Calculated properties

CdI2-type magnesium bromide, tellurium on the bromine site, -0.5% biaxial strain in the (0001) plane, 1/18 doping / MACE-MPA-0+D3(BJ) (machine-learned potential) / substitution energy 2.88 eV
Zr2Sn2SSe7 (No. 8) / LDA (remark: doubtful: it includes the strain energy of another functional's geometry) / formation enthalpy -0.86 eV per atom
Ti2Pt2GeSi (11-20) surface (No. 160), 6.2 Å thick film / AM05 (remark: doubtful: it includes the strain energy of another functional's geometry) / E_surf 2.27 J/m²
GeSi2N4 (No. 11), gallium on the silicon site (site 2 of 2), 1/8 substitution / AM05 (remark: doubtful: the moment doesn't fit the electron count, so bands are partly filled on this k-mesh) / net magnetic moment of the simulation cell (spin only) 0.666 μ_B / largest atomic spin magnetic moment 0.229 μ_B
alpha-platinum dioxide (No. 186), sheet, thickness of 5 layers / PBE0@PBE / computed VBM–CBM gap 3.60 eV; vs measured: PtO2 (P-3m1): band gap 1.8 eV (nanostructure, quoted from Jin et al.)
zirconium disulfide, selenium on the sulfur site in a sheet, 1/24 substitution / HSE06 / E_vac − E_CBM 5.07 eV
Bi4Sb2Te9, sheet / PBEsol / IP 5.16 eV
Ga2TeSe (P63mc), Ge substituting for Ga (next to 1 Ga and 3 Te), 1 in 16 / PBE+D3(BJ) (remark: doubtful) / substitution energy 1.05 eV
Cd2Zn8Te3S3Se4 (No. 6) / LDA / harmonic mean of the directional hole effective masses 0.327 m0 / energy of mixing ΔE_mix (reference states: CdZn4S3Se2 and CdZn4Te3Se2, both in space group Cm) 7.842 meV atom⁻¹
nickel subsulfide (0001) surface (No. 155), 7.1 Å thick film / RPBE (remark: doubtful: it includes the strain energy of another functional's geometry) / E_surf 0.99 J/m²
PtS2 (P-3m1), sheet, 1 layer / HSE06 / computed VBM–CBM gap 2.73 eV; vs measured: PtS2 (P-3m1): optical gap 1.6 eV (nanostructure, 1 layer)
2H-tungsten diselenide (No. 194) / HSE06 / computed maximum bandgap in the neighbourhood of the Fermi energy 1.532 eV / computed HOMO-LUMO energy gap ΔEHL 1.532 eV; vs measured: band gap 1.22 eV (indirect)
IrPd2 (010) surface (No. 65), 5.8 Å thick film / PBEsol / ⟨dNN⟩ 2.673 Å / film thickness (nucleus to nucleus) 3.950 Å / minimum atomic pair distance r_min 2.645 Å
Pb2TiSnO6 (No. 107), neutral tin self-interstitial, vs. pure elements, 30 atoms/cell / PBE (remark: doubtful: it includes the strain energy of another functional's geometry) / formation enthalpy 8.46 eV
zinc-blende indium nitride, neutral indium vacancy, cell size N_atoms = 32 / PBE / mean outward NN displacement Δr around the defect 0.256 Å / maximum displacement of a host atom from its unrelaxed position 0.256 Å
ZrO2 (P42/nmc), neutral O vacancy, 48-atom cell / PBEsol / computed maximum bandgap in the neighbourhood of the Fermi energy 2.644 eV / computed HOMO-LUMO energy gap ΔEHL 1.087 eV; vs measured: undoped ZrO2 (tetragonal, P42/nmc): band gap 5.8 eV
LiRhAl2 (No. 225) / BLYP / mean density of states in a window of roughly ±0.4 eV centred on EF 0.371 states/eV per atom
CdZnSe2 (No. 8) / PBEsol / mean atomic volume 25.2 Å³/atom
Ta4ZnNiSe10, sheet / PBE / mean density of states in a window of roughly ±0.4 eV centred on EF 0.422 states/eV per atom / mixing energy relative to isostructural Ta2NiSe5 and Ta2ZnSe5 sheets 13.27 meV atom⁻¹
Na3BN2 (No. 14), mercury on the boron site, 1/4 substitution / PBE / substitution energy 5.62 eV
TiMoN (P31m), neutral N vacancy (site 1 of 2), 27-atom cell, from the pure elements / LDA (remark: doubtful: it includes the strain energy of another functional's geometry) / formation enthalpy 4.41 eV
In4GaAlN6 (No. 156), oxygen on the nitrogen site (site 4 of 6), 1/18 substitution / PBEsol (remark: doubtful) / substitution energy -2.27 eV
zirconium titanate (100) surface (No. 119), 3.9 Å thick film / LDA+U / computed smallest direct gap 4.033 eV; vs measured: bulk ZrTiO4 (alloy, Pbcn): band gap 3.65 eV (diffuse reflectance at room temperature)
GaAlInP2As (No. 8) / PBEsol / electron effective mass m* 0.10 m0
Al4P2AsSb (R3m), (11-20) surface, 4.0 Å film / PBEsol / IP 5.69 eV
In2GaAl2As5 (No. 8) / HSE06@PBE / computed VBM–CBM gap 1.30 eV
β-silicon nitride (0001) surface, 5.8 Å thick film / vdW-DF-cx / IP 6.15 eV
cadmium iodide (No. 166), sheet, 1-layer slab / PBE+D3 / IP 6.31 eV
In4AlAs2Sb3 (010) surface (No. 8), 6.7 Å thick film / HSE06 / computed VBM–CBM gap 0.77 eV
Mg3ZnGe2Si2N8 (No. 1) / PET-MAD-S 1.6+D3(BJ) (machine-learned potential) / incompressibility 175 GPa
orthorhombic Ag2SO4 (Fddd) / MACE-MPA-0 (machine-learned potential) / formation enthalpy -1.02 eV per atom; vs measured: formation enthalpy -715 kJ/mol (orthorhombic, 298 K)
Li2Fe2PAs (No. 99), selenium on the phosphorus site, 1/4 substitution / PBEsol (remark: doubtful: it includes the strain energy of another functional's geometry) / substitution energy 0.58 eV